{"formula": "monoclinic In2ZrF6 (indium zirconium fluoride)", "sg": "C2/m, #12", "case": "(010) face, 3.9 Å film", "xc": "HSE12s", "electron affinity [eV]": 2.81}
{"formula": "monoclinic KTaO3 (potassium tantalum oxide)", "sg": "C2/m, #12", "case": "Zr_Ta, 1 in 6", "xc": "TASK", "calculated widest gap near the Fermi level [eV]": 3.589, "calculated gap between filled and empty levels [eV]": 1.418, "lab value": "undoped KTaO3 (Pm-3m): band gap = 3.6 eV (powder, diffuse reflectance absorption spectroscopy)"}
{"formula": "ZnMoN2", "sg": "P63mc", "xc": "HSEsol", "calculated smallest direct gap [eV]": 2.027}
{"formula": "tetragonal SnCr2Te4 (tin chromium telluride)", "sg": "I4_1/amd, #141", "case": "V_Te^×, 28-atom cell", "xc": "r²SCAN+rVV10", "remark": "doubtful: the moment doesn't fit the electron count, so bands are partly filled on this k-mesh", "net spin moment of the cell [μB]": 27.22, "largest spin moment on one atom [μB]": 3.782}
{"formula": "Ca3Co2O6", "sg": "R-3c", "xc": "r²SCAN+rVV10", "largest spin moment on one atom [μB]": 2.909, "lab value": "ordered moment = 5.25 μB (trigonal, single crystal, for Co, magnetometry)"}
{"formula": "monoclinic ScBi3S6 (scandium bismuth sulfide)", "sg": "P2_1/m, #11", "case": "(001) face, 11.0 Å film", "xc": "HSE06", "ionization energy [eV]": 5.04}
{"formula": "Ti2Mo", "sg": "I4/mmm", "case": "(001) surface, 9.4 Å film", "xc": "EAM (force field)", "surface energy [J/m2]": 1.43}
{"formula": "monoclinic PbCdBr2I2", "sg": "C2/m, #12", "xc": "PET-MAD-S 1.6+D3(BJ) (machine-learned potential)", "shear modulus (Hill average) [GPa]": 8.07, "Young's modulus (Hill average) [GPa]": 20.58, "Poisson's ratio (Hill average)": 0.276}
{"formula": "NbMo3S4Se4", "sg": "P-6m2", "xc": "r²SCAN+rVV10", "density of states within about 0.4 eV of the Fermi level [states/eV per atom]": 0.213}
{"formula": "tetragonal CdCoOS", "sg": "P4/nmm, #129", "xc": "LDA", "density of states within about 0.2 eV of the Fermi level [states/eV per atom]": 0.846, "spin polarisation near the Fermi level [%]": -37.29, "largest spin moment on one atom [μB]": 0.688}
{"formula": "orthorhombic Y2BiSbO8", "sg": "Cmmm, #65", "case": "V_O^× (next to 1 Sb and 2 Y), 24-atom cell, from the pure elements", "xc": "HSE06", "remark": "doubtful: it includes the strain energy of another functional's geometry", "defect formation energy [eV]": 2.63}
{"formula": "cubic Sc2Co6B (scandium cobalt boride)", "sg": "Fm-3m, #225", "case": "V_B^×, 36-atom cell, from the pure elements", "xc": "PBEsol", "defect formation energy [eV]": 2.29}